Calculated properties

r2SCAN run on Hg2Sb2O7 in Fd-3m, neutral Hg-on-Sb antisite, 44-atom cell, from the pure elements (remark: doubtful: a missing or small moment may come from starting with too little spin, or none) finished: energy of formation = 8.3 eV
r2SCAN run on rhombohedral Pu2ZnGa3 in #166 finished: magnetic moment = 1.9 μB per atom
r²SCAN+SOC run on TiAl3-type Pd3In in I4/mmm, Pb substituting for In, 1 in 8 finished: D(E) averaged from about 0.4 eV below to about 0.4 eV above E_F = 0.454 states/eV per atom
DSH run on monoclinic Ga3SiCN3 in #6, neutral N-on-Ga antisite (N_Ga) (site 1 of 3), simulation box of 32 atoms finished: calculated max. energy gap near E_F = 2.542 eV, calculated energy separation between the highest filled and lowest empty states = 2.542 eV, total spin moment m_s of the cell = 2 μ_B, maximum local spin moment = 0.771 μ_B
BEEF-vdW run on monoclinic VMoSiGe3 in #8 finished: formation energy = -0.2 eV/atom
PBEsol run on orthorhombic Ag3AsS4 in #31 finished: cell volume per atom = 22 Å³/atom [measured: volume 22.33 Å³/atom (diffraction)]
r2SCAN run on rhombohedral CsTlO2 in #166, (11-20) surface plane, t_film = 5.3 Å finished: conduction band minimum below the vacuum level = 2.3 eV
r2SCAN run on chalcopyrite MgSiAs2 in #122, Bi replacing Mg (Bi_Mg), substituted fraction x = 1/16 finished: lattice parameter along the a axis = 5.975 angstrom, cell length c = 10.58 angstrom, mean distance between the dopant and its 4 nearest neighbours = 2.849 angstrom, volume change per atom = 0.920 %